DFT-r2SCAN predicts that C1 Hf6 [P-31m] has a lattice constant a of 5.596 Å, a lattice constant c of 5.203 Å, a density of 12.74 g/cm³, a mean distance to the nearest neighbour of 2.258 Å and a mean distance from Hf to its nearest neighbour of 2.258 Å.
DFT-r2SCAN predicts that Ag1 Se3 Sr1 Y1 [C2/m] has a lattice constant a of 18.12 Å, a lattice constant b of 4.129 Å, a lattice constant c of 8.644 Å, a density of 5.499 g/cm³, a mean distance to the nearest neighbour of 2.822 Å and a β of the conventional cell of 103.2 °.
DFT-PBEsol gives lithium hexafluorophosphate [Fm-3m] a lattice constant a of 7.289 Å, a density of 2.605 g/cm³ and a mean distance to the nearest neighbour of 1.673 Å. As measured, LiPF6 (R-3) has a density of 2.84 g/cm³.
DFT-r2SCAN predicts that ordered Ge0.1Si0.9 [Imm2] has a lattice constant a of 3.862 Å, a lattice constant b of 19.30 Å, a lattice constant c of 5.459 Å, a density of 2.656 g/cm³ and a mean distance to the nearest neighbour of 2.357 Å.
DFT-r2SCAN gives Co4Zn [I4/m] (at 4 GPa) a lattice constant a of 5.582 Å, a lattice constant c of 3.537 Å, a density of 9.072 g/cm³, a mean distance to the nearest neighbour of 2.457 Å, a shortest distance from Zn to its first shell of neighbours of 2.502 Å and a longest distance from Zn to its first shell of neighbours of 2.516 Å.
DFT-r2SCAN gives NaLa2TaO6 [P21/c] (-2.4% biaxial strain in the (010) plane) a lattice constant a of 5.555 Å, a lattice constant b of 6.112 Å, a lattice constant c of 9.646 Å, a density of 7.093 g/cm³, a mean distance to the nearest neighbour of 2.085 Å and a shortest distance from Na to its first shell of neighbours of 2.245 Å.
DFT-r2SCAN predicts that Ag1 Al1 Cd2 O4 [I-42m] has a lattice constant a of 5.116 Å, a lattice constant c of 8.755 Å, a density of 6.141 g/cm³, a mean distance to the nearest neighbour of 1.950 Å and a mean distance from Cd to its 4 nearest neighbours of 2.191 Å.
DFT-r2SCAN predicts that Ca1 Mg1 Se2 [R-3m] has a lattice constant a of 4.033 Å, a lattice constant c of 19.77 Å, a density of 3.976 g/cm³, a mean distance to the nearest neighbour of 2.815 Å and a shortest distance from Mg to another atom of 2.775 Å.
DFT-r2SCAN predicts that In3Ga2AlAs6 [P-4m2] has a lattice constant a of 4.157 Å, a lattice constant c of 17.72 Å, a density of 5.209 g/cm³ and a mean distance to the nearest neighbour of 2.516 Å.
DFT-r2SCAN gives Zr2PdNi3Al2 [P3m1] a lattice constant a of 4.123 Å, a lattice constant c of 8.232 Å, a density of 7.111 g/cm³ and a mean distance to the nearest neighbour of 2.516 Å.
DFT-r2SCAN gives Nb5 S6 Ta1 [P-31m] a lattice constant a of 5.696 Å, a lattice constant c of 6.640 Å, a density of 7.458 g/cm³, a mean distance to the nearest neighbour of 2.517 Å, a shortest distance from Nb to its first shell of neighbours of 2.519 Å and a longest distance from Nb to its first shell of neighbours of 2.529 Å.
DFT-r2SCAN predicts that Al1 Co1 Ir1 Ti1 [F-43m] has a lattice constant a of 5.992 Å, a density of 10.07 g/cm³, a mean distance to the nearest neighbour of 2.595 Å, a shortest distance from Ti to its first shell of neighbours of 2.595 Å and a longest distance from Ti to its first shell of neighbours of 2.595 Å.
DFT-r2SCAN gives ZrFeRhGa [F-43m] (at 12 GPa) a lattice constant a of 6.040 Å, a density of 9.637 g/cm³, a mean distance to the nearest neighbour of 2.615 Å, a shortest distance from Fe to its first shell of neighbours of 2.615 Å, a longest distance from Fe to its first shell of neighbours of 2.615 Å and a change in volume of -5.363 %.
DFT-r2SCAN gives Cu1 Pd2 V1 [P4/mmm] a lattice constant a of 2.734 Å, a lattice constant c of 7.265 Å, a density of 10.01 g/cm³, a mean distance to the nearest neighbour of 2.652 Å, a mean distance from Cu to its 12 nearest neighbours of 2.679 Å and a mean distance from Pd to its 12 nearest neighbours of 2.680 Å.
DFT-r2SCAN gives Al1 Ga3 N3 P1 [Pm] (+1.6% uniaxial strain along [100]) a lattice constant a of 5.513 Å, a lattice constant b of 3.313 Å, a lattice constant c of 5.783 Å, a density of 4.861 g/cm³, a mean distance to the nearest neighbour of 1.999 Å and a shortest distance from P to its first shell of neighbours of 2.213 Å.
r2SCAN+D3(BJ) predicts that 3R-tantalum diselenide (at 6 GPa) has a lattice constant a of 3.382 Å, a lattice constant c of 18.15 Å, a density of 9.394 g/cm³, a mean distance to the nearest neighbour of 2.563 Å, a shortest distance from Se to its first shell of neighbours of 2.561 Å and a longest distance from Se to its first shell of neighbours of 2.567 Å. As measured, TaSe2 (3R, R3m) at ambient pressure has a = 3.435 Å and a density of 8.6 g/cm³.
DFT-r2SCAN gives In3GaP2Sb2 [C2] (+1% biaxial strain in the (100) plane) a lattice constant a of 13.46 Å, a lattice constant b of 6.194 Å, a lattice constant c of 6.182 Å, a density of 5.194 g/cm³, a mean distance to the nearest neighbour of 2.536 Å and a shortest distance from Ga to its first shell of neighbours of 2.399 Å.
DFT-r2SCAN predicts that Li3N [Pm-3m] has a lattice constant a of 3.865 Å, a density of 1.001 g/cm³, a mean distance to the nearest neighbour of 1.933 Å, a shortest distance from N to its first shell of neighbours of 1.933 Å and a longest distance from N to its first shell of neighbours of 1.933 Å. Experimentally, Li3N (P6/mmm) has a density of 1.28 g/cm³.
DFT-r2SCAN gives Zr2N [I41/amd] (+4.5% biaxial strain in the (001) plane) a lattice constant a of 4.726 Å, a lattice constant c of 9.276 Å, a density of 6.298 g/cm³, a mean distance to the nearest neighbour of 2.189 Å, a shortest distance from N to its first shell of neighbours of 2.189 Å and a longest distance from N to its first shell of neighbours of 2.367 Å.
DFT-PBEsol predicts that Mg1 Rh1 [R-3m] has a lattice constant a of 4.359 Å, a lattice constant c of 5.344 Å, a density of 7.206 g/cm³, a mean distance to the nearest neighbour of 2.670 Å and a mean distance from Mg to its 8 nearest neighbours of 2.670 Å.
DFT-r2SCAN gives YCoAl2 [Cmcm] (+1% uniaxial strain along [100]) a lattice constant a of 4.043 Å, a lattice constant b of 10.12 Å, a lattice constant c of 6.923 Å, a density of 4.732 g/cm³, a mean distance to the nearest neighbour of 2.528 Å and a shortest distance from Al to its first shell of neighbours of 2.450 Å.
DFT-r2SCAN predicts that Cd4 Mg2 Se1 Te5 [P3m1] has a lattice constant a of 4.569 Å, a lattice constant c of 22.29 Å, a density of 5.008 g/cm³ and a mean distance to the nearest neighbour of 2.764 Å.
DFT-r2SCAN predicts that Ag2 Ga2 Y1 [Fmmm] has a lattice constant a of 6.034 Å, a lattice constant b of 6.030 Å, a lattice constant c of 10.75 Å, a density of 7.543 g/cm³, a mean distance to the nearest neighbour of 2.647 Å and a mean distance from Ga to its 5 nearest neighbours of 2.560 Å.
DFT-r2SCAN gives Ru5 Si4 Ta1 [P4/mmm] (+1.5% biaxial strain in the (110) plane) a lattice constant a of 2.912 Å, a lattice constant c of 15.54 Å, a density of 10.07 g/cm³, a mean distance to the nearest neighbour of 2.498 Å, a shortest distance from Ru to its first shell of neighbours of 2.435 Å and a longest distance from Ru to its first shell of neighbours of 2.921 Å.
DFT-r2SCAN gives Ca1 Sc1 Zn4 [Pmmm] (+2% biaxial strain in the (001) plane) a lattice constant a of 3.405 Å, a lattice constant b of 4.480 Å, a lattice constant c of 7.612 Å, a density of 4.956 g/cm³, a mean distance to the nearest neighbour of 2.681 Å and a shortest distance from Ca to its first shell of neighbours of 3.098 Å.
DFT-r2SCAN gives Bi1 Ca1 [P63/mmc] (+0.8% biaxial strain in the (0001) plane) a lattice constant a of 4.935 Å, a lattice constant c of 6.693 Å, a density of 5.860 g/cm³, a mean distance to the nearest neighbour of 3.304 Å, a shortest distance from Ca to its first shell of neighbours of 3.304 Å and a longest distance from Ca to its first shell of neighbours of 3.304 Å.
DFT-r2SCAN gives ordered Mg0.75Cd0.25Te [P-43m] (at 2 GPa) a lattice constant a of 6.383 Å, a density of 4.442 g/cm³, a mean distance to the nearest neighbour of 2.758 Å, a shortest distance from Te to its first shell of neighbours of 2.751 Å, a longest distance from Te to its first shell of neighbours of 2.804 Å and a change in volume of -4.583 %.
DFT-r2SCAN gives C6 Si5 Sn1 [Pmm2] a lattice constant a of 3.153 Å, a lattice constant b of 9.505 Å, a lattice constant c of 4.466 Å, a density of 4.110 g/cm³ and a mean distance to the nearest neighbour of 1.904 Å.
DFT-r2SCAN gives greenockite (cadmium sulphide) a lattice constant a of 4.168 Å, a lattice constant c of 6.773 Å, a density of 4.709 g/cm³, a mean distance to the nearest neighbour of 2.547 Å, a shortest distance from S to its first shell of neighbours of 2.547 Å and a longest distance from S to its first shell of neighbours of 2.552 Å. Experiment gives it a = 4.14, c = 6.72 Å (wurtzite, 298 K) and a density of 4.82 g/cm³ (greenockite, hexagonal).
r2SCAN+D3(BJ) gives Hf1 Se4 Sn1 [C2/m] a lattice constant a of 6.557 Å, a lattice constant b of 3.787 Å, a lattice constant c of 12.47 Å, a density of 6.576 g/cm³, a mean distance to the nearest neighbour of 2.688 Å and a mean distance from Sn to its 6 nearest neighbours of 2.700 Å.
DFT-r2SCAN gives silver plumbite [C2/c] (+2.4% biaxial strain in the (010) plane) a lattice constant a of 8.876 Å, a lattice constant b of 8.596 Å, a lattice constant c of 6.231 Å, a density of 8.448 g/cm³, a mean distance to the nearest neighbour of 2.133 Å and a shortest distance from Ag to its first shell of neighbours of 2.101 Å. As measured, Ag2PbO2 (C2/c) has b = 8.704 Å (crystal structure refinement, on the paper's own axes).
DFT-r2SCAN predicts that chalcopyrite copper gallium diselenide (at 2 GPa) has a lattice constant a of 5.560 Å, a lattice constant c of 11.01 Å, a density of 5.686 g/cm³, a mean distance to the nearest neighbour of 2.392 Å, a shortest distance from Cu to its first shell of neighbours of 2.385 Å and a longest distance from Cu to its first shell of neighbours of 2.385 Å. When CuGaSe2 (I-42d) at ambient pressure is measured, a = 5.618 Å. When CuGaSe2 (chalcopyrite, I-42d) at ambient pressure is measured, the density is 5.45 g/cm³.